DFT results

We ran PW91 on WC-type tantalum carbide and found that its N(E) within ~0.2 eV of EF is 0.805 states/eV per atom and its avg. Fermi velocity vF is 3.751 10⁵ m/s.
We ran PBE on a sheet of TaAsCl (+1.6% uniaxial strain along a shortest lattice vector) (remark: doubtful: the cells may differ in a second way, such as a distortion that only some of them made, so their differences needn't come from the stated change) and found that its N(E) within ~0.2 eV of EF is 0.446 states/eV per atom, its strain energy Es is -5.185 meV per atom and its 2D uniaxial stress σ (positive in tension) is -2.007 N/m.
When lutetium nickel borocarbide (LuNi2B2C) (I4/mmm) is calculated with PW91, the N(E) within ~0.2 eV of EF is 0.505 states/eV per atom.
We ran PBE on Sr2HfMnO6 (P4/mmm) (-3% uniaxial strain along [001]) (remark: not the ground state; doubtful) and found that its N(E) within ~0.2 eV of EF is 0.169 states/eV per atom, its spin polarization near EF is 91.40 % and its strain energy Es is 12.13 meV per atom.
We ran PBEsol on L10 NiFe (uniaxial strain ∥ [001]: -1.5%) and found that its N(E) within ~0.2 eV of EF is 0.650 states/eV per atom, its avg. Fermi velocity vF is 4.558 10⁵ m/s, its spin polarization near EF is -46.29 % and its maximum site-projected spin moment is 2.667 μ_B. When unstrained NiFe (alloy, Fm-3m) is measured, the ordered moment is 2.6 μB (for Fe, neutron diffuse scattering).
When Pd4GeSi3 (R3) is calculated with PBE, the N(E) within ~0.2 eV of EF is 0.289 states/eV per atom.
We ran revTPSS on TiNbCSi (R3m) and found that its N(E) within ~0.2 eV of EF is 0.601 states/eV per atom and its avg. Fermi velocity vF is 4.195 10⁵ m/s.
When CeZr (R-3m) (under biaxial strain of +1% in the (0001) plane) is calculated with revTPSS, the N(E) within ~0.2 eV of EF is 2.238 states/eV per atom and the avg. Fermi velocity vF is 2.818 10⁵ m/s.